Experiment gives MgP4 (P21/c) a volume of 19.46 Å³/atom (diffraction). Calculations on MgP$_{4}$ (P2$_{1}$/c, No. 14) with PET-MAD-S 1.6+D3(BJ) (machine-learned potential) yield an atomic volume of 19.3 Å^3/atom. Calculations on Au$_{2}$N$_{2}$C$_{2}$SO (Pm, No. 6) (+2% biaxial strain in the (001) plane) with DFT (LDA) yield a calculated minimum vertical band gap of 2.082 eV. Calculations on La$_{4}$Ba$_{2}$SO$_{7}$ (R3m, No. 160) with DFT-PBEsol yield an effective mass of electrons of 0.98 m_e. Calculations on AlTlS$_{2}$ (I$\bar{4}$m2, No. 119) with revTPSS yield an atomic volume of 22.9 Å^3/atom. Calculations on AlGa$_{3}$As$_{2}$Sb$_{2}$ (R3m, No. 160) (+2% uniaxial strain along [1-100], other dimensions held) with DFT-PBEsol yield a mean nearest-neighbour distance of 2.530 Å, a shortest Ga nearest-neighbour distance of 2.468 Å and a largest Ga–ligand distance in the first coordination shell of 2.662 Å. With DFT-HSE06, we obtain for PtTi$_{3}$N (Pm$\bar{3}$m, No. 221) (on the lattice of Cr3PtN) a DOS within ~0.2 eV of E$_{F}$ of 0.253 states/eV per atom. With PET-OMat-S (machine-learned potential), we obtain for RuCo2Ag (P3m1) (at 6 GPa) (remark: without LO-TO splitting) a highest phonon wavenumber at q = 0 (without LO–TO splitting) of 296 cm⁻¹. Calculations on ScLaO$_{2}$ (R$\bar{3}$m, No. 166) (at 12 GPa) with HISS yield an atomic volume of 17.7 Å^3/atom. As measured, Bi2Mg2Ba (P-3m1) has a volume of 33.63 Å³/atom (diffraction). With PET-MAD-S 1.6 (machine-learned potential), we obtain for Bi$_{2}$Mg$_{2}$Ba (I4/mmm, No. 139) an atomic volume of 32.6 Å^3/atom. With PBEsol+DMFT, we obtain for ZrTi$_{3}$C$_{4}$ (P$\bar{6}$m2, No. 187) a largest long-lived d-shell local moment in the paramagnetic state of 0.074 μB, a largest instantaneous d-shell moment m$_{inst}$ of 1.528 μB and a QP mass enhancement of 1.059. Calculations on Mn$_{2}$Ba$_{3}$S$_{6}$ (I4/mmm, No. 139) with optB88-vdW yield a calculated electronic band gap of 0.00 eV. With PET-OMat-S (machine-learned potential), we obtain for CaCuSb (P63/mmc) a lowest optical phonon frequency at Γ (imaginary shown as negative) of 28.92 cm⁻¹. With DFT-PBEsol, we obtain for V (P6/mmm, No. 191) a ρλ figure of merit for basal-plane transport of 7.211 10⁻¹⁶ Ω m² and a (ρλ)_c of 3.831 10⁻¹⁶ Ω m². With SevenNet-0 (machine-learned potential), we obtain for YSc2In2N5 (I4/mmm) an elastic tensor component C$_{44}$ of 89.51 GPa, a VRH Poisson's ratio of 0.283, a polycrystalline longitudinal sound velocity of 6.930 km/s, a polycrystalline transverse sound velocity of 3.812 km/s and a θ$_{D}$ from the mean sound velocity of 540.6 K. With DFT-HSE06, we obtain for Al$_{4}$CuCo (R$\bar{3}$m, No. 166) a lowest optical phonon frequency at Γ (imaginary shown as negative) of 111.3 cm⁻¹. With optB86b-vdW, we obtain for SnCoNa$_{2}$O$_{4}$ (P2/m, No. 10) a max. atomic spin moment m$_{s}$ of 2.557 μB. Calculations on SnCaF$_{6}$ (Fm$\bar{3}$m, No. 225) with r2SCAN+rVV10+SOC yield a calculated minimum vertical band gap of 6.644 eV. Calculations on BiLaNa$_{2}$TeS$_{3}$ (Pm, No. 6) with r2SCAN0 yield a calculated electronic band gap of 3.25 eV. Calculations on GaAl$_{3}$As$_{2}$Bi$_{2}$ (P3m1, No. 156) (on the lattice of GaAl3As2Sb2) with MS-B86bl yield a DOS within ~0.2 eV of E$_{F}$ of 0.046 states/eV per atom. With DFT-r2SCAN, we obtain for SrBaSeSO$_{8}$ (P3m1, No. 156) a highest Γ-point phonon frequency of the simulation cell of 1161 cm⁻¹. Calculations on K$_{2}$RbCsOI$_{2}$ (I4mm, No. 107) with DFT-PBEsol yield an effective mass of electrons of 0.33 m_e. With PBE0, we obtain for Ti$_{2}$CdZnMg$_{2}$O$_{8}$ (Imm2, No. 44) a bulk elastic modulus of 161 GPa. With DFT (LDA), we obtain for YLaO$_{3}$ (P2$_{1}$/m, No. 11) (on the lattice of LaScO3) a calculated electronic band gap of 3.07 eV. Calculations on RaS$_{2}$ (C2/c, No. 15) (-0.8% biaxial strain in the (001) plane) with DFT-PBEsol yield a calculated electronic band gap of 1.53 eV.